According to DFT-PBEsol, rhombohedral sodium thioarsenite in #161 (remark: without LO-TO splitting) has a highest phonon wavenumber at q = 0 (without LO–TO splitting) of 356 1/cm.
At the rev-vdW-DF2 level, tetragonal scandium niobate in #115 (remark: doubtful) shows an effective mass of electrons of 0.63 m_e.
According to DFT-PBE, Pt2Cu3Al5 in P4/mmm (+1.5% biaxial strain in the (001) plane) (remark: doubtful) has a density of states within about 0.2 eV of the Fermi energy of 0.325 states/eV per atom and an E_strained − E_unstrained of 1.658 meV per atom.
According to DFT-r2SCAN, cubic lead titanate (initialized in Pm-3m symmetry) (remark: doubtful) has a volumetric mass density of 8.230 g cm⁻³. Measurements on PbTiO3 (P4mm) find a density of 7.78 g/cm³ (ceramic).
According to DFT-r2SCAN, monoclinic palladium diphosphide in #15 (remark: without LO-TO splitting) has a highest phonon wavenumber at q = 0 (without LO–TO splitting) of 462 1/cm.
At the DFT (LDA) level, AuCuO in Cmme (at 1.5 GPa) (remark: doubtful: the gap is so narrow that the bands may be inverted) shows a reciprocal of the direction-averaged inverse hole effective mass of 0.081 m_e.
At the DFT-PBEsol level, monoclinic CuInW2O8 in #3 shows a cell volume per atom of 11.5 Å^3/atom. In experiments on CuInW2O8 (C2/c), the volume is 11.68 Å³/atom (diffraction).
According to DFT-PBE, tetragonal lithium thiophosphate in #121 has a lattice parameter a of 5.598 angstrom, a c-axis length of 10.23 angstrom, a volumetric mass density of 1.865 g cm⁻³ and an average nearest-neighbor distance of 2.219 angstrom.
At the DFT-PBEsol level, hexagonal DyFePt4 in #187 shows a net spin moment of 1.24 μ_B/atom.
At the GW (G0W0@PBEsol) level, trigonal InGaPAs in #156 (under biaxial strain of +1% in the (11-20) plane) shows a computed electronic band gap of 0.84 eV.
At the revTPSS level, A15 Ta3Ge in #223 (remark: doubtful: it includes the strain energy of another functional's geometry) shows a formation enthalpy of -0.22 eV/atom.
At the DFT-PBEsol level, tetragonal Ba2SbTaO6 in #123 shows a volumetric mass density of 7.510 g cm⁻³, an average nearest-neighbor distance of 2.221 angstrom, a lattice parameter a of 4.186 angstrom, a c-axis length of 8.496 angstrom and a mean Sb-site bond distance (CN = 6) of 2.165 angstrom.
At the DFT-PBE level, wurtzite magnesium telluride in #186 (under biaxial strain of +1.5% in the (10-10) plane) (remark: without LO-TO splitting) shows a highest phonon wavenumber at q = 0 (without LO–TO splitting) of 251 1/cm.
According to DFT (LDA), orthorhombic Hg4ZnTe5 in #44 has a cell volume per atom of 32.2 Å^3/atom.
At the GW (G0W0@PBE) level, cubic tungsten trioxide in #221 (under biaxial strain of -0.5% in the (001) plane) shows a computed electronic band gap of 1.09 eV. In experiments on unstrained WO3 (P21/c), the band gap is 2.7 eV.
At the DFT (LDA) level, monoclinic Ca3SO6 in #11 shows a formation enthalpy of -2.72 eV/atom.
According to GFN1-xTB (tight binding), tetragonal CSi3 in #115 (remark: without LO-TO splitting) has a highest phonon wavenumber at q = 0 (without LO–TO splitting) of 525 1/cm.
According to DFT-r2SCAN, GaScO3 in Cm has a computed electronic band gap of 3.62 eV.
At the DFT-PBEsol level, LiCd5O3F5 in R3m (-0.5% biaxial strain in the (0001) plane) shows an E_strained − E_unstrained of 0.280 meV per atom and a ⟨σ∥⟩ (tension positive) of -0.531 GPa.
According to PBE+D3(BJ), TaPtSe4 in C2/m has a cell volume per atom of 21.7 Å^3/atom.
According to DFT-PBE, monoclinic Ga3Al3N5As in #8 (under biaxial strain of -2% in the (010) plane) has a distance from gallium to the furthest atom in its first coordination sphere of 2.042 angstrom and a strain perpendicular to the (010) plane of 1.579 %.
At the DFT-PBE level, cubic Ga3O4 in #227 (with the lattice vectors of Co3O4) shows a density of states within about 0.4 eV of the Fermi energy of 0.195 states/eV per atom.
At the vdW-DF-C09 level, orthorhombic Ni2AuSn in #63 (under biaxial strain of +1.2% in the (001) plane) shows a computed electronic band gap of 0.00 eV.
At the PET-OMat-S (machine-learned potential) level, tetragonal YBaCuFeO5 in #99 (under biaxial strain of -1% in the (001) plane) shows a cell volume per atom of 13.4 Å^3/atom.
At the SevenNet-l3i5+D3(BJ) (machine-learned potential) level, monoclinic LaYTa2O8 in #3 (+1.6% [001] uniaxial strain) shows a cell volume per atom of 13.2 Å^3/atom.
According to DFT-PBEsol, rhombohedral K2ClBr in #166 (under biaxial strain of -2% in the (0001) plane) has a strain perpendicular to the (0001) plane of 2.174 %.
At the DFT-PBE level, trigonal Sr2CaO3 in #164 (under biaxial strain of -1.2% in the (0001) plane) shows a lowest Γ-point phonon frequency excluding acoustic modes (imaginary reported as negative) of 95.55 1/cm, a mean high-frequency relative permittivity of 3.823, a directionally averaged long-wavelength refractive index of 1.955 and a linear birefringence (e-ray index minus o-ray index) of 0.011.
At the DFT-PBE level, ZrSn3S8 in R-3m shows an effective mass of electrons of 0.48 m_e.
At the EAM (force field) level, CoAg in P3m1 shows a cell volume per atom of 14.3 Å^3/atom.
At the DFT-PBEsol level, zinc-blende InP in F-43m shows a bulk modulus B0 of 67 GPa. Measurements on InP (F-43m) find a bulk modulus of 71 GPa (from measured elastic constants).
At the SevenNet-0 (machine-learned potential) level, tetragonal CaIn2SiGe in #107 shows a formation enthalpy of -0.12 eV/atom.
At the GFN1-xTB (tight binding) level, monoclinic Pb2SeTe in #10 (P4/mmm site ordering) shows a cell volume per atom of 28.3 Å^3/atom.